Q: What does GGA-PBEsol give for MgCd4Te3S2 (space group Cm, no. 8)?
A: The hole mass (harmonic mean over directions) is 0.242 m_e, the highest zone-centre vibration of the computed cell is 342.3 cm⁻¹ and the energy of mixing from MgCd4Te5 and MgCd4S5 in the Imm2 structure is 33.67 meV/atom.

Task: estimate the TPSS result for Al4AsSb3 (space group R3m, no. 160) (remark: doubtful: it includes the strain energy of another functional's geometry).
Answer: energy of formation -0.19 eV per atom

Task: estimate the r²SCAN result for hexagonal magnesium diboride.
Answer: volume 9.5 Å³ per atom
As measured, it has a volume of 9.68 Å³/atom (diffraction).

Task: estimate the HSE result for HfZr2TiO8 (space group I-42m, no. 121) (+2% (001) biaxial strain).
Answer: volume 11.3 Å³ per atom

Task: estimate the GGA-PBEsol result for Hg3Zn2S4Te (space group R3m, no. 160).
Answer: energy of formation -0.35 eV per atom

Q: What does GGA-PBEsol give for CaMnSi2O6 (space group R-3, no. 148) (-3% strain along [11-20], no Poisson relaxation) (remark: doubtful: two programs disagree under PBEsol)?
A: The energy relative to the unstrained cell is 6.570 meV/atom.

Task: estimate the r²SCAN result for CsRbGeBr4 (space group I4mm) (-1% biaxial strain in the (110) plane) (remark: without LO-TO splitting).
Answer: top optical phonon 135 cm⁻¹

Task: estimate the r²SCAN result for ZrNbMoIr (space group F-43m, no. 216).
Answer: density of states within about 0.2 eV of the Fermi level 0.396 states/eV per atom, mean Fermi velocity 3.801 10⁵ m/s, Drude plasma energy (mean over directions) 3.551 eV and resistivity times mean free path, ρλ (mean over directions) 23.16 10⁻¹⁶ Ω m²

Q: What does HSE give for ZnCrP2O7 (space group P1, no. 1)?
A: The theoretical band gap is 3.85 eV.

Task: estimate the r²SCAN result for RbTaF3 (space group Pm-3m, no. 221) (-0.75% (001) biaxial strain).
Answer: density 6.757 g/cm³, mean distance to the nearest neighbour 2.322 Å, shortest distance from F to its first shell of neighbours 2.138 Å, longest distance from F to its first shell of neighbours 2.173 Å and strain normal to the (001) plane 0.871 %

Task: estimate the r²SCAN result for Ti2NbPd (space group Cmmm).
Answer: volume 16.4 Å³ per atom

Task: estimate the GGA-PBEsol result for Ba5SrO2Se4 (space group C2/m, no. 12) (remark: doubtful).
Answer: mean electron mass 0.51 electron masses

Q: What does HSE give for Ta5Ni (space group C2/m, no. 12) (remark: without LO-TO splitting)?
A: The top optical phonon is 188 cm⁻¹.

Task: estimate the r²SCAN result for W2GeSi3 (space group P4/mmm, no. 123).
Answer: resistivity at 300 K 13.0 μΩ cm

Q: What does Stillinger-Weber (force field) give for Zn2TeSe (space group Cm, no. 8) (+1.6% (001) biaxial strain)?
A: The energy relative to the unstrained cell is 1.681 meV/atom and the mean in-plane stress, positive in tension is 0.521 GPa.

Q: What does GGA-PBEsol give for W6PbGe2P3 (space group Cmm2, no. 35)?
A: The bulk modulus is 175 GPa.

Task: estimate the DFT-LDA result for Ir2Si (space group Fm-3m, no. 225).
Answer: bulk modulus 289 GPa

Q: What does HSE give for SrLuO4 (space group Cm, no. 8) (remark: doubtful: a missing or small moment may come from starting with too little spin, or none; without LO-TO splitting)?
A: The top optical phonon is 1224 cm⁻¹.

Q: What does HSEsol give for Ti6CuSn2 (space group P-62m, no. 189)?
A: The density of states within about 0.2 eV of the Fermi level is 0.678 states/eV per atom.

Q: What does B3PW91 give for B3As2Sb (space group P3m1) (-2.25% biaxial strain in the (10-10) plane, other dimensions held)?
A: The theoretical smallest direct gap is 2.724 eV.

Q: What does HSE give for Ca3SiO (space group Imma, no. 74) (-1% (001) biaxial strain) (remark: without LO-TO splitting)?
A: The top optical phonon is 403 cm⁻¹.

Q: What does r²SCAN+SOC give for Pd6Cu2AgZn3 (space group P-1, no. 2) (remark: doubtful: it includes the strain energy of another functional's geometry)?
A: The energy of mixing from Pd2CuZn and Pd2AgZn in the C2/m structure is 5.981 meV/atom.

Q: What does r²SCAN give for CuZr2Sb3 (space group P-4m2, no. 115) (remark: without LO-TO splitting)?
A: The top optical phonon is 206 cm⁻¹.

Task: estimate the r²SCAN result for Sr6Mg3ZnCu2 (space group Cmmm, no. 65).
Answer: energy of formation 0.00 eV per atom

Task: estimate the rev-vdW-DF2 result for platinum ditelluride (space group I4/mmm, no. 139).
Answer: energy of formation 0.27 eV per atom
When PtTe2 (P-3m1) is measured, the formation enthalpy is -14 kcal/mol (298 K).

Q: What does HSE give for InGa2AlP4 (space group P-42m, no. 111)?
A: The theoretical band gap is 2.23 eV.

Q: What does HISS give for CuAgAl2O4 (space group I-4, no. 82)?
A: The theoretical band gap is 2.58 eV.

Task: estimate the HSE result for CaCuPtSi2 (space group I-4m2, no. 119).
Answer: volume 16.9 Å³ per atom

Task: estimate the r²SCAN result for InGa2AlAs4 (space group Pmm2, no. 25) (+1.6% (001) biaxial strain).
Answer: volume 24.5 Å³ per atom

Task: estimate the HSE result for cobalt monosilicide (space group Pnma, no. 62) (-1.2% (001) biaxial strain).
Answer: density of states within about 0.2 eV of the Fermi level 0.169 states/eV per atom, energy relative to the unstrained cell 4.065 meV/atom and mean in-plane stress, positive in tension -4.965 GPa

Task: estimate the PET-OMAD-S+D3(BJ) (machine-learned potential) result for ZrSSe (space group P21/m).
Answer: volume 21.6 Å³ per atom

Q: What does MACE-MPA-0 (machine-learned potential) give for MgInZr8Cu2 (space group I4/mmm)?
A: The energy of formation is -0.15 eV per atom.